First-principles data

MS-PBEl run on perovskite YRuO3, biaxially strained by +2.4% in the (010) plane finished: calculated E_gap = 0.0 eV [observed: unstrained YRuO3 (Pnma): band gap 0.07 eV (temperature dependence of resistivity)]
r²SCAN run on Sr2MnO2Cl2 (I4/mmm), uniaxially strained by +1.6% along [001] (remark: doubtful: the gap is so narrow that the bands may be crossed or inverted) finished: calculated E_gap = 0.1 eV